Computed values

| crystal | space group | case | measured | theory | remark | result |
|---|---|---|---|---|---|---|
| nickel | No. 229 | - | Ni (Fm-3m): ordered moment = 0.6 μB (for Ni, reduced to saturation at 0 K) | DFT (LDA) | - | mean density of states in a window of roughly ±0.2 eV centred on E<sub>F</sub> 1.888 states/eV per atom; avg. Fermi velocity v<sub>F</sub> 2.586 10⁵ m/s; degree of spin polarisation around E<sub>F</sub> -35.76 %; largest on-site spin moment 0.405 μ_B |
| ZrSSe | No. 187 | - | - | PBE+D3(BJ) | doubtful | mean density of states in a window of roughly ±0.2 eV centred on E<sub>F</sub> 0.226 states/eV per atom |
| VSSe | No. 187 | - | - | LDA (VWN) | - | mean density of states in a window of roughly ±0.2 eV centred on E<sub>F</sub> 0.998 states/eV per atom; degree of spin polarisation around E<sub>F</sub> -4.25 %; largest on-site spin moment 0.168 μ_B |
| Pt<sub>2</sub>IrIn | No. 123 | - | - | DFT-PBE | - | mean density of states in a window of roughly ±0.2 eV centred on E<sub>F</sub> 0.714 states/eV per atom; avg. Fermi velocity v<sub>F</sub> 4.780 10⁵ m/s |
| beta-Sn | I41/amd | -1% biaxial strain in the (001) plane | - | DFT-PBE | - | mean density of states in a window of roughly ±0.2 eV centred on E<sub>F</sub> 0.489 states/eV per atom; avg. Fermi velocity v<sub>F</sub> 12.45 10⁵ m/s; mean in-plane stress (negative in compression) -1.149 GPa |
| strontium disilicide | No. 164 | - | - | DFT-PBE | - | mean density of states in a window of roughly ±0.2 eV centred on E<sub>F</sub> 0.204 states/eV per atom; VRH shear modulus G 33.59 GPa; Hill-averaged Young's modulus 83.71 GPa; elastic tensor component C<sub>11</sub> 121.9 GPa; elastic tensor component C<sub>12</sub> 44.77 GPa; elastic tensor component C<sub>13</sub> 29.56 GPa |
| HfWCSi | R3m | - | - | DFT-r2SCAN | - | mean density of states in a window of roughly ±0.2 eV centred on E<sub>F</sub> 0.346 states/eV per atom; avg. Fermi velocity v<sub>F</sub> 4.051 10⁵ m/s |
| CoCuAl2 | P4/mmm | - | - | DFT-PBE | - | mean density of states in a window of roughly ±0.2 eV centred on E<sub>F</sub> 0.513 states/eV per atom; avg. Fermi velocity v<sub>F</sub> 4.281 10⁵ m/s |
| ordered W<sub>0.5</sub>Mo<sub>0.5</sub>Ge<sub>0.5</sub>Si<sub>1.5</sub> | No. 99 | -1% biaxial strain in the (001) plane | - | revTPSS | - | mean density of states in a window of roughly ±0.2 eV centred on E<sub>F</sub> 0.116 states/eV per atom |
| ordered In<sub>0.5</sub>Al<sub>0.5</sub>P<sub>0.25</sub>As<sub>0.75</sub> | No. 160 | -1.6% biaxial strain in the (11-20) plane | - | BLYP | - | mean density of states in a window of roughly ±0.2 eV centred on E<sub>F</sub> 0.439 states/eV per atom |
| titanium disulfide | No. 164 | - | - | DFT (LDA) | doubtful | mean density of states in a window of roughly ±0.2 eV centred on E<sub>F</sub> 0.215 states/eV per atom |
| VPtNi | Imm2 | -1% uniaxial strain along [100] | - | DFT-PBE | - | mean density of states in a window of roughly ±0.2 eV centred on E<sub>F</sub> 0.768 states/eV per atom; avg. Fermi velocity v<sub>F</sub> 3.781 10⁵ m/s; E(ε) − E(0) 1.104 meV per atom; uniaxial normal stress (compression negative) -3.137 GPa |
| Ta<sub>2</sub>Zr<sub>3</sub>CN<sub>4</sub> | No. 38 | - | - | DFT-PBE | - | mean density of states in a window of roughly ±0.2 eV centred on E<sub>F</sub> 0.450 states/eV per atom |
| Ni2InBi | Pmn21 | - | - | DFT-r2SCAN | - | mean density of states in a window of roughly ±0.2 eV centred on E<sub>F</sub> 0.555 states/eV per atom |
| In3NPAs | P3m1 | -0.75% uniaxial strain along [0001] | - | DFT-PBEsol | - | mean density of states in a window of roughly ±0.2 eV centred on E<sub>F</sub> 0.125 states/eV per atom |
| T′-lanthanum cuprate | No. 139 | - | - | WC | doubtful | mean density of states in a window of roughly ±0.2 eV centred on E<sub>F</sub> 0.117 states/eV per atom |
| ordered Sn<sub>0.4</sub>Ge<sub>0.2</sub>Si<sub>0.4</sub> | No. 44 | - | - | DFT-PBEsol | - | mean density of states in a window of roughly ±0.2 eV centred on E<sub>F</sub> 0.085 states/eV per atom |
| Zr<sub>2</sub>TiN<sub>3</sub> | No. 164 | -0.5% biaxial strain in the (0001) plane | - | DFT-PBE | - | mean density of states in a window of roughly ±0.2 eV centred on E<sub>F</sub> 0.343 states/eV per atom |
| copper | No. 225 | - | shear modulus = 46 GPa (298 K, annealed), Young's modulus = 130 GPa (fcc), C11 = 170 GPa (fcc), C12 = 121.4 GPa (fcc), C44 = 75.3 GPa | DFT (LDA) | doubtful | mean density of states in a window of roughly ±0.2 eV centred on E<sub>F</sub> 0.288 states/eV per atom; VRH shear modulus G 65.72 GPa; Hill-averaged Young's modulus 177.8 GPa; elastic tensor component C<sub>11</sub> 246.2 GPa; elastic tensor component C<sub>12</sub> 178.7 GPa; elastic tensor component C<sub>44</sub> 102.4 GPa |
| Pt<sub>3</sub>SSe<sub>5</sub> | No. 156 | +3% biaxial strain in the (0001) plane | - | DFT (LDA) | - | mean density of states in a window of roughly ±0.2 eV centred on E<sub>F</sub> 0.229 states/eV per atom |
| Ge<sub>3</sub>C | No. 186 | +0.75% biaxial strain in the (0001) plane | - | DFT-PBE | - | mean density of states in a window of roughly ±0.2 eV centred on E<sub>F</sub> 0.162 states/eV per atom; E(ε) − E(0) 0.852 meV per atom; mean in-plane stress (negative in compression) 1.273 GPa |
| fluorite-type nickel disilicide | - | -3% uniaxial strain along [110], other dimensions held | - | DFT-r2SCAN | - | mean density of states in a window of roughly ±0.2 eV centred on E<sub>F</sub> 0.270 states/eV per atom; avg. Fermi velocity v<sub>F</sub> 6.422 10⁵ m/s |
| R8 germanium | - | -1.5% biaxial strain in the (11-20) plane | - | GFN1-xTB (tight binding) | - | mean density of states in a window of roughly ±0.2 eV centred on E<sub>F</sub> 0.092 states/eV per atom; E(ε) − E(0) 3.561 meV per atom; mean in-plane stress (negative in compression) -1.716 GPa |
| HfRuMoN<sub>3</sub> | No. 107 | - | - | PBE+SOC | - | mean density of states in a window of roughly ±0.2 eV centred on E<sub>F</sub> 0.734 states/eV per atom |
| Li<sub>2</sub>AgBi | No. 225 | - | - | DFT-PBEsol | - | mean density of states in a window of roughly ±0.2 eV centred on E<sub>F</sub> 0.312 states/eV per atom; avg. Fermi velocity v<sub>F</sub> 7.281 10⁵ m/s |
| ZrSi3C2Ge2 | R3m | at 5 GPa | - | GFN1-xTB (tight binding) | - | mean density of states in a window of roughly ±0.2 eV centred on E<sub>F</sub> 0.562 states/eV per atom |
| ordered Na<sub>0.5</sub>Li<sub>0.5</sub>FeP | No. 99 | -0.5% biaxial strain in the (001) plane | - | DFT-PBEsol | - | mean density of states in a window of roughly ±0.2 eV centred on E<sub>F</sub> 0.455 states/eV per atom; E(ε) − E(0) 0.425 meV per atom; mean in-plane stress (negative in compression) -0.911 GPa |
| hcp La | P63/mmc | - | - | DFT (LDA) | - | mean density of states in a window of roughly ±0.2 eV centred on E<sub>F</sub> 1.772 states/eV per atom; avg. Fermi velocity v<sub>F</sub> 3.846 10⁵ m/s |
| AgGaSSe | No. 156 | - | - | PBE+D4 | - | mean density of states in a window of roughly ±0.2 eV centred on E<sub>F</sub> 0.551 states/eV per atom |
| WVO<sub>4</sub> | No. 65 | -1% uniaxial strain along [010] | - | DFT-PBE | - | mean density of states in a window of roughly ±0.2 eV centred on E<sub>F</sub> 0.451 states/eV per atom; degree of spin polarisation around E<sub>F</sub> 59.42 %; largest on-site spin moment 1.672 μ_B; E(ε) − E(0) 1.474 meV per atom; uniaxial normal stress (compression negative) -3.957 GPa |
| Hf<sub>3</sub>Se<sub>2</sub>Te<sub>4</sub> | No. 156 | on the lattice of Ti3Se2Te4 | - | DFT-PBE | - | mean density of states in a window of roughly ±0.2 eV centred on E<sub>F</sub> 0.322 states/eV per atom |
| PtPb<sub>4</sub> | No. 68 | on the lattice of PtSn4 | - | DFT-r2SCAN | - | mean density of states in a window of roughly ±0.2 eV centred on E<sub>F</sub> 0.342 states/eV per atom |